{"formula": "wurtzite CdS", "sg": "P63mc", "case": "at 1.5 GPa", "observed": "CdS (P63mc) at ambient pressure: volume 25.12 Å³/atom (diffraction)", "xc": "PET-OMAD-S (machine-learned potential)", "cell volume per atom [Å3/atom]": 24}
{"formula": "LiGaGe", "sg": "F-43m", "observed": "LiGaGe (P63mc): volume 17.07 Å³/atom (diffraction)", "xc": "GGA-PBEsol", "cell volume per atom [Å3/atom]": 17}
{"formula": "AlB2-type VB2", "case": "under 15 GPa pressure", "observed": "VB2 (P6/mmm) at ambient pressure: volume 7.93 Å³/atom (295 K, diffraction)", "xc": "GGA-PBE", "cell volume per atom [Å3/atom]": 8}
{"formula": "ZnSiN2", "sg": "R3m", "case": "ε_biax = +1.5% in the (11-20) plane", "xc": "PET-OMAD-S (machine-learned potential)", "cell volume per atom [Å3/atom]": 11}